[PET-MAD-S 1.6 (machine-learned potential)] ordered Mg₀.₄Cd₀.₆S₀.₂Te₀.₈ (Cm, monoclinic), uniaxial strain ε = -2.4% along [010]: volume = 31.9 A^3/atom
[DFT (LDA)] Ge₂As₂STe₄ (R3m, rhombohedral): volume = 25.3 A^3/atom
[PET-OMAD-S (machine-learned potential)] antifluorite sodium selenide: volume = 26.0 A^3/atom [experiment: volume = 26.31 Å³/atom (diffraction)]
[DFT (PBEsol)] GaAl₆Sb₇ (I4̄m2, tetragonal): volume = 29.2 A^3/atom
[DFT (PBEsol)] Si₂GeO₆ (C222, orthorhombic), biaxial ε∥ = -0.8%, (001) plane: volume = 14.6 A^3/atom
[MACE-MPA-0 (machine-learned potential)] Sc₂GeSiO₇ (Cm, monoclinic): volume = 12.3 A^3/atom
[MACE-MPA-0 (machine-learned potential)] Nb₄MnC₂S₄ (P2/m, monoclinic), uniaxial strain ε = +3% along [100]: volume = 15.4 A^3/atom
[DFT (r2SCAN)] HfWO₅ (Pm, monoclinic), uniaxial strain ε = +2.4% along [001]: volume = 13.8 A^3/atom
[DFT (PBEsol)] ordered Ir₂Si₀.₅Ge₀.₅ (P6̄m2, hexagonal): volume = 13.9 A^3/atom
[DFT (LDA)] Bi2STe2 (R3m), at 4.5 GPa: volume = 27.7 A^3/atom [experiment: Bi2STe2 (R-3m) at ambient pressure: volume = 32.29 Å³/atom (diffraction)]
[DFT (LDA)] ordered In₁.₅Al₀.₅BN₃ (P31m, trigonal): volume = 10.8 A^3/atom
[Stillinger-Weber (force field)] 10H-zinc sulfide, uniaxial strain ε = +3% along [0001]: volume = 20.0 A^3/atom [experiment: unstrained ZnS (10-layer polytype, P63mc): volume = 19.76 Å³/atom (diffraction)]